Calculated properties

crystal & symmetry & case & method & remark & result & experiment \\
\hline
Ti$_{2}$PSb & P6$_{3}$/mmc & +2% uniaxial strain along [11-20] & GGA-PBEsol & - & spectral reflectance at 589 nm 41.82 %; optical constant n at 589 nm 3.193; optical extinction coefficient at a wavelength of 589 nm 2.091; optical constant n at 193 nm 1.626; optical extinction coefficient at a wavelength of 193 nm 2.466 & - \\
Cu$_{4}$ZnCdO$_{8}$ & F$\bar{4}$3m & - & LDA & - & density of states within about 0.4 eV of the Fermi energy 0.962 states/eV per atom; largest atomic spin magnetic moment 0.000 μB & - \\
Mg2SnGeO6 & C2/m & - & HSE & - & volume per atom 10.0 Å^3/atom & - \\
RuW3C2N2 & P3m1 & - & OFR2 & doubtful: it includes the strain energy of another functional's geometry & E$_{f}$ -0.07 eV per atom & - \\
C$_{18}$H$_{10}$S$_{2}$ & P2$_{1}$/c & - & vdW-DF3-opt2 & - & volume per atom 10.0 Å^3/atom & volume 10.55 Å³/atom (120 K, diffraction) \\
KLaZr$_{2}$O$_{6}$ & Amm2 & - & MACE-MPA-0 (machine-learned potential) & - & E$_{f}$ -3.30 eV per atom & - \\
NbAu$_{2}$ & Fd$\bar{3}$m & - & r²SCAN & - & Poisson's ratio from the Hill-averaged bulk and shear moduli 0.424; polycrystalline longitudinal sound velocity 3.809 km s⁻¹; speed of sound (shear waves, polycrystal) 1.380 km s⁻¹; Debye characteristic temperature from elastic data 177.7 K & - \\
bismuthinite (Bi$_{2}$S$_{3}$) & - & - & r2SCAN+D3(BJ) & - & ρ$_{calc}$ 6.824 g/cc; ⟨d$_{NN}$⟩ 2.654 angstrom; cell parameter a 11.35 angstrom; b 3.982 angstrom; cell length c 11.07 angstrom; average Bi-site bond length (first coordination sphere) 2.757 angstrom & density 6.8 g/cm³ (bismuthinite, specific gravity of mineral), a = 11.322 Å (powder X-ray diffraction, on the paper's own axes) \\